compound, symmetry, case, method, remark, result, experiment
Ga8Se3S5, Cm, -, HSE06+D3(BJ), doubtful: it includes the strain energy of another functional's geometry, mixing energy relative to GaSe and GaS in the P-6m2 structure 6.678 meV atom⁻¹, -
Sr2ZnGa4Al3, P-4m2, "neutral aluminum-on-gallium antisite (site 1 of 3), 30-atom supercell, elemental reference states", optPBE-vdW, doubtful: it includes the strain energy of another functional's geometry, energy of formation 0.16 eV, -
Pd5AuCu2, I4/mmm, -, PET-OMAD-S (machine-learned potential), -, elastic stiffness coefficient c44 74.78 GPa; ν_H 0.373, -
BaCu4P2, R-3m, "cadmium dopant on a copper site (6-fold site), 1 of 16 replaced", DFT (r2SCAN), -, D(E) averaged from about 0.4 eV below to about 0.4 eV above E_F 0.221 states/eV per atom, -
Hf2PdNiSi4, Pm, "neutral palladium-on-silicon antisite (site 3 of 4), 32-atom host supercell", DFT (PBEsol), -, D(E) averaged from about 0.4 eV below to about 0.4 eV above E_F 0.474 states/eV per atom, -
K2ScTlI6, R3, -, hybrid DFT (HSE06), -, a 8.541 angstrom; c lattice constant 21.90 angstrom, -
BaCa2Br6, P-31m, "(11-20) face, 11.0 Å thick film", DFT (r2SCAN), -, specific surface energy 0.27 J/m2, -
CdAs2 (cadmium diarsenide), I4122, -, vdW-DF3-opt2, doubtful: the gap is so narrow that the bands may be crossed or inverted, calculated energy band gap 0.13 eV, band gap = 1.0 eV (tetragonal)
V3Se4, C2/m, "(010) face, 8.3 Å thick film", hybrid DFT (HSE06), not the ground state; doubtful, E_vac − E_F 4.94 eV, -
CaPd3V4O12, Im-3, "Ga substituting for V, 1 in 8", DFT (r2SCAN), -, a 7.394 angstrom; average of the 6 shortest interatomic distances from the doping site 1.993 angstrom; relative change in mean atomic volume 0.161 %, -
Fe2Pt5Ni3, P4/mmm, "(101) face, 10.6 Å thick film", DFT (r2SCAN), -, E_vac − E_F 4.56 eV, -
Mo3WO12, Cm, -, r²SCAN+rVV10, doubtful, CBM effective mass 0.92 m₀, -
BaPd4SnP2, P4/mmm, "neutral Pd vacancy, 32-atom cell, from the pure elements", optB88-vdW, doubtful: it includes the strain energy of another functional's geometry, energy of formation 0.79 eV, -
Pt3PdNi2Si6, Pmm2, -, DFT (PBEsol), -, volume 13.3 A^3/atom, -
LiScTe2, Pnnm, -, HISS+SOC, -, calculated energy band gap 1.14 eV, -
demicheleite-(Cl) (BiSCl), Pnma, -, r²SCAN+D4, -, heat of formation -0.84 eV atom⁻¹, "formation enthalpy = -207.5 kJ/mol (powder, 298 K, decomposition pressure measurements)"
Co8NiB2Si4, I-42m, "neutral nickel-on-cobalt antisite, 30-atom host supercell", hybrid DFT (HSE06), -, D(E) averaged from about 0.4 eV below to about 0.4 eV above E_F 0.398 states/eV per atom, -
MnFeAlB2, C2/m, -, DFT (r2SCAN), -, volume 9.1 A^3/atom, -
Mg2TeSO8, P-4m2, -, DFT (r2SCAN), -, volume 22.7 A^3/atom, -
CdGeN2 (cadmium germanium nitride), I-42d, "(110) face, 5.2 Å thick film", PBEsol+D3(BJ), doubtful: it includes the strain energy of another functional's geometry, specific surface energy 1.98 J/m2, -
LiCeCu2P2, P-3m1, -, PBEsol+SOC, -, D(E) averaged from about 0.2 eV below to about 0.2 eV above E_F 1.260 states/eV per atom; maximum spin magnetic moment on a single atom 0.604 μ_B; highest atom-resolved orbital moment m_L in absolute value 0.414 μ_B, -
Ta2Fe3Co, -, "slab model of the (10-10) surface, ~12 Å thick, indexed on the ordered crystal's axes, outermost Fe replaced by Mo", HSE03, -, calculated energy band gap 0.00 eV, -
TlMo2O2Cl7, P-1, -, DFT (r2SCAN), doubtful, calculated width of the largest electronic gap close to E_F 1.333 eV, -
La2Rh4AgSb3, P-4m2, "neutral lanthanum-on-rhodium antisite (site 2 of 3), 30-atom supercell, elemental reference states", vdW-DF3-opt2, doubtful: it includes the strain energy of another functional's geometry, energy of formation 1.45 eV, -